Q: What does DFT-PBE give for Pd2La (P6/mmm, no. 191) (-1% equibiaxial strain in (0001))?
A: The volume is 22.7 Å³ per atom.

Task: estimate the MACE-MPA-0 (machine-learned potential) result for CoMnTa6C8 (C2/m, no. 12) (+1% equibiaxial strain in (100)).
Answer: volume 10.4 Å³ per atom

Q: What does DFT-PBEsol give for NbKSe2 (P63/mmc, no. 194) (-2% equibiaxial strain in (0001))?
A: The volume is 21.4 Å³ per atom.
Measurements on unstrained NbKSe2 (P63/mmc) find a volume of 22.34 Å³/atom (diffraction).

Q: What does DFT-PBE give for SnCu5O6 (P3m1)?
A: The volume is 12.7 Å³ per atom.

Task: estimate the DFT-PBEsol result for GeC3Si6 (Cm) (+2% biaxial strain in the (001) plane).
Answer: volume 14.5 Å³ per atom

Q: What does DFT-PBEsol give for TaSi4Ge5 (Cm, no. 8)?
A: The volume is 22.1 Å³ per atom.

Q: What does rev-vdW-DF2 give for NbTiCN (P4/mmm, no. 123)?
A: The volume is 10.5 Å³ per atom.

Task: estimate the MACE-MPA-0 (machine-learned potential) result for MgPbGe2N4 (Cm) (at 5 GPa).
Answer: volume 13.5 Å³ per atom

Task: estimate the DFT (LDA) result for HgZnCd2Mg2Te6 (C2, no. 5) (+1% equibiaxial strain in (100)).
Answer: volume 31.9 Å³ per atom

Q: What does PBE+D3(BJ) give for NbSnS2Se2 (P3m1)?
A: The volume is 21.3 Å³ per atom.

Task: estimate the Stillinger-Weber (force field) result for ZnCd3S4 (P3m1, no. 156).
Answer: volume 23.4 Å³ per atom

Q: What does DFT-PBE give for B2NAs (R3m)?
A: The volume is 10.0 Å³ per atom.

Q: What does PET-MAD-S 1.6 (machine-learned potential) give for Sn4S5Se2Te (Cm, no. 8) (+2.25% equibiaxial strain in (001))?
A: The volume is 26.6 Å³ per atom.

Task: estimate the BLYP result for Na2SeO (P-6m2, no. 187).
Answer: volume 20.6 Å³ per atom

Task: estimate the PET-MAD-S 1.6 (machine-learned potential) result for MoW2N3 (P3m1, no. 156) (-1% equibiaxial strain in (0001)).
Answer: volume 11.7 Å³ per atom

Q: What does revPBE give for RuTiP (P-62m, no. 189)?
A: The volume is 14.0 Å³ per atom.

Q: What does DFT-r2SCAN give for Zn4RbAs3 (P4/mmm, no. 123) (+1.5% equibiaxial strain in (001))?
A: The volume is 22.9 Å³ per atom.
In the lab, unstrained Zn4RbAs3 (P4/mmm) shows a volume of 22.52 Å³/atom (200 K, diffraction).

Task: estimate the DFT-PBE result for MgS (P63mc, no. 186).
Answer: volume 23.1 Å³ per atom
As measured, MgS (Fm-3m) has a volume of 17.61 Å³/atom (diffraction).

Q: What does vdW-DF-cx give for Mg2HgSn2S5 (I4/mmm)?
A: The volume is 21.4 Å³ per atom.

Task: estimate the DFT-PBEsol result for Ni3Zn2Ga (P4/mmm).
Answer: volume 11.7 Å³ per atom

Q: What does PET-OMat-S (machine-learned potential) give for TlNaO (P63mc, no. 186)?
A: The volume is 21.2 Å³ per atom.

Task: estimate the vdW-DF-C09 result for CdAu3 (Pm-3m, no. 221) (at a pressure of 12 GPa).
Answer: volume 16.6 Å³ per atom
When CdAu3 (P4/mmm) at ambient pressure is measured, the volume is 17.46 Å³/atom (diffraction).

Task: estimate the DFT-r2SCAN result for IrRu2TaO8 (Imm2, no. 44) (at a pressure of 10 GPa).
Answer: volume 10.5 Å³ per atom

Task: estimate the DFT (LDA) result for MoTa2CN2 (Amm2, no. 38).
Answer: volume 11.0 Å³ per atom

Q: What does SevenNet-l3i5 (machine-learned potential) give for Ho3YN4 (Pm-3m, no. 221)?
A: The volume is 14.6 Å³ per atom.

Q: What does WC give for SiSnO4 (P-4m2, no. 115)?
A: The volume is 10.5 Å³ per atom.

Q: What does PET-OMat-S (machine-learned potential) give for Cd6S3Se2Te (Cm)?
A: The volume is 29.0 Å³ per atom.

Task: estimate the GFN1-xTB (tight binding) result for Pt3Zr2S2Se8 (P-3m1, no. 164) (ε_[11-20] = +3.6%, uniaxial) (remark: doubtful: it relaxed to a cell whose proportions differ from the given one's by over 8%).
Answer: volume 20.2 Å³ per atom

Q: What does rev-vdW-DF2 give for cubic PbTiO3 (Pm-3m)?
A: The volume is 12.4 Å³ per atom.
Measurements on PbTiO3 (P4mm) find a volume of 12.62 Å³/atom (298 K, diffraction).

Q: What does DFT-PBE give for Hf2TiGeSi4 (Pm) (-1.2% uniaxial strain along [010])?
A: The volume is 16.8 Å³ per atom.

Q: What does SevenNet-l3i5 (machine-learned potential) give for NiCoSi2 (Pmn21, no. 31) (+3% equibiaxial strain in (100)) (remark: doubtful: it relaxed to a cell whose proportions differ from the given one's by over 8%)?
A: The volume is 11.9 Å³ per atom.

Task: estimate the DFT-r2SCAN result for Cd5S2Se2Te (I-4m2, no. 119).
Answer: volume 28.6 Å³ per atom